With r2SCAN meta-GGA, we obtain for InAl4P5 in No. 160 a volume of 21.5 Å³ per atom.

With r2SCAN+U+rVV10, we obtain for NaFeCl4 in No. 19 a volume of 25.0 Å³ per atom. In the lab, it shows a volume of 26.45 Å³/atom (diffraction).

Calculations on BiSb3Te3 in No. 160 with r2SCAN+rVV10 yield a volume of 32.9 Å³ per atom.

With r2SCAN+U+rVV10, we obtain for Mn2O2(SeO4) in No. 5 a volume of 11.3 Å³ per atom.